H4K2Pt [P4/mmm] by DFT-r2SCAN → energy of formation -0.47 eV/atom
K2NaO4V [P21/m] by DFT-r2SCAN → energy of formation -2.38 eV/atom
YCl3 (yttrium chloride) [R-3] by r2SCAN+D4 → energy of formation -2.67 eV/atom; vs experiment: YCl3 (C2/m): formation enthalpy -1000 kJ/mol, or -2.591 eV/atom (298 K, evaluated from experimental literature data)
Fe4PSe3 [P4mm] by r2SCAN+rVV10 → energy of formation -0.26 eV/atom
Cr7Fe3O16 [Pm] by r2SCAN+U → energy of formation -2.06 eV/atom
CaCrO3 [Pnma] by r2SCAN+U → energy of formation -2.64 eV/atom
rock-salt ScSb [Fm-3m] by r2SCAN+rVV10 → energy of formation -1.12 eV/atom; vs experiment: formation enthalpy -224 kJ/mol, or -1.161 eV/atom (298 K, direct synthesis calorimetry)
B2O6SrTi [P63/m] by DFT-r2SCAN → energy of formation -3.04 eV/atom
Ga5Li2 [P4/mmm] by DFT-r2SCAN → energy of formation -0.11 eV/atom
CuMn2Zn [Fm-3m] by DFT-r2SCAN → energy of formation -0.07 eV/atom
FNV2 [P21/c] by DFT-r2SCAN → energy of formation -1.40 eV/atom
B2H6MgO7 [P42/n] by r2SCAN+rVV10 → energy of formation -1.85 eV/atom
AgCdCrF5 [Pmmm] by r2SCAN+U → energy of formation -2.10 eV/atom
SmPd5Al [P4/mmm] by DFT-PBE → energy of formation -0.74 eV/atom
AlOF (aluminum oxyfluoride) [Pmmn] by DFT-PBE → energy of formation -3.18 eV/atom
Bi2O5Sr2 [Pnma] by DFT-r2SCAN → energy of formation -2.13 eV/atom
sulvanite-type Cu3NbTe4 by DFT-r2SCAN → energy of formation -0.36 eV/atom
CsLuI4 [I-4] by r2SCAN+rVV10 → energy of formation -1.52 eV/atom
CdZrF6 (cadmium hexafluorozirconate) [Fm-3m] by DFT-r2SCAN → energy of formation -3.44 eV/atom
Sr2YNbO6 (strontium yttrium niobate) [P21/c] by DFT-PBE → energy of formation -3.10 eV/atom
Cl5HMn2Rb2 [P4/mmm] by r2SCAN+U+rVV10 → energy of formation -1.66 eV/atom
FLi7N2 [R-3m] by DFT-r2SCAN → energy of formation -0.92 eV/atom
C7Nb10 [C2/m] by DFT-r2SCAN → energy of formation -0.61 eV/atom
ZrCl3 [Pmmn] by r2SCAN+rVV10 → energy of formation -2.11 eV/atom; vs experiment: ZrCl3 (phase not stated): formation enthalpy -719.6 kJ/mol
Ta4Ni2C3 [P4/mmm] by DFT-r2SCAN → energy of formation -0.46 eV/atom
AlGe2Sc2 [P4/mbm] by DFT-r2SCAN → energy of formation -0.73 eV/atom
Cl2CsLi [P-4m2] by r2SCAN+rVV10 → energy of formation -2.21 eV/atom
Co2Ge2La [I4/mmm] by DFT-PBE → energy of formation -0.58 eV/atom
Ba2CdAlSi2 [Pmm2] by DFT-r2SCAN → energy of formation -0.44 eV/atom
Cr2CsF6Rb [I422] by r2SCAN+U → energy of formation -2.87 eV/atom
Ta3Te2W [P4mm] by r2SCAN+rVV10 → energy of formation -0.18 eV/atom
BiRb3Se3 [P213] by r2SCAN+rVV10 → energy of formation -1.12 eV/atom